Crystal  Symmetry  System  Theory  Remark  Result  experiment
YAu3  Pmmn, no. 59  -  rVV10  -  lattice constant a 5.078 Å; lattice constant b 6.293 Å; lattice constant c 5.199 Å  -
1T-titanium(IV) telluride  P-3m1, no. 164  on the r2SCAN+rVV10 structure  HSE06 with spin-orbit coupling  -  calculated band gap 0.00 eV  band gap 0 eV (metallic, no gap)
Ag3CuS2  I4_1/amd, no. 141  -  DFT (PBEsol)  -  volume 17.1 Å³/atom  volume 18.41 Å³/atom (diffraction)
Ag2WO4 (disilver tungstate)  Pnn2, no. 34  -  DFT-LDA  -  highest phonon at Γ with LO-TO splitting 886 cm⁻¹  -
KBO2 (potassium metaborate)  R-3c, no. 167  -  rev-vdW-DF2  -  lattice constant a 12.795 Å; lattice constant c 7.168 Å  a = 12.79, c = 7.33 Å
PdSe (palladium monoselenide)  P4_2/mbc, no. 135  -  DFT-LDA  -  energy of formation -0.33 eV/atom  -
GdMnO3 (gadolinium manganite)  Pnma, no. 62  -  DFT (PBEsol)  -  spin moment of Gd 6.75 μB; spin moment of Mn 3.18 μB  -
NaCrSi2O6  C2/c  -  HSE06+D3  -  elastic constant C33 311 GPa; elastic constant C44 77.3 GPa; elastic constant C66 107 GPa  -
chalcostibite copper antimony disulphide  -  on the r2SCAN+rVV10 structure  DD-r2SCANH with spin-orbit coupling  -  calculated least direct gap 1.48 eV  smallest direct gap 1.41 eV (orthorhombic chalcostibite, powder, UV-VIS-NIR diffuse reflectance)
GdCd4O(BO3)3  Cm, no. 8  -  revPBE  -  volume 12.8 Å³/atom  volume 12.04 Å³/atom (293 K, diffraction)
CsCl-type CsBr  Pm-3m  -  HSE06+D3  -  calculated band gap 5.86 eV  band gap 7.3 eV
delafossite PdCrO2  -  -  PBE+U  -  bulk modulus 168 GPa  -
GdPd  Cmcm  -  HSE06+D3  -  energy of formation -0.93 eV/atom  formation enthalpy -165.2 kJ/mol, or -0.8561 eV/atom (powder, direct synthesis calorimetry)
LiH  Fm-3m  -  vdW-DF2  -  TO phonon at Γ 476 cm⁻¹  zone-centre TO phonon 590 cm⁻¹ (not a low-temperature value)
EuCd2P2  P-3m1, no. 164  -  LAK  -  volume 24.3 Å³/atom  -
PbO (plumbous oxide)  P4/nmm, no. 129  -  HSE06+D3  -  calculated band gap 1.76 eV  band gap 1.92 eV (α-PbO litharge, tetragonal)
B1 muriate of potash  -  -  LAK  without LO-TO splitting  top optical phonon 162 cm-1  highest zone-centre phonon 145.4 cm⁻¹
β-Ga2O3  C2/m  on the r2SCAN structure  G0W0 from r2SCAN  -  calculated band gap 4.83 eV  band gap 4.9 eV (bulk)
β-tripotassium hexafluoroaluminate  -  -  r2SCAN+D4  -  lattice constant a 13.223 Å; lattice constant c 8.549 Å  -
Cu3N  Pm-3m  -  HSE06 hybrid DFT  without LO-TO splitting  top optical phonon 660 cm-1  Cu3N (cubic anti-ReO3, Pm-3m): highest zone-centre phonon 629.1 cm⁻¹ (film, FTIR reflectivity and transmissivity)
EuF2  Fm-3m  -  vdW-DF3-opt2  -  spin moment of Eu 6.71 μB  -
cubic Laves phase GdIr2  -  -  r2SCAN+rVV10  -  cohesive energy 7.31 eV per atom  -
schafarzikite (FeSb2O4)  -  -  rev-vdW-DF2  -  energy of formation -1.28 eV/atom  -
Ba3P3O10Cl  Pca2_1, no. 29  -  BEEF-vdW  -  energy of formation -2.75 eV/atom  -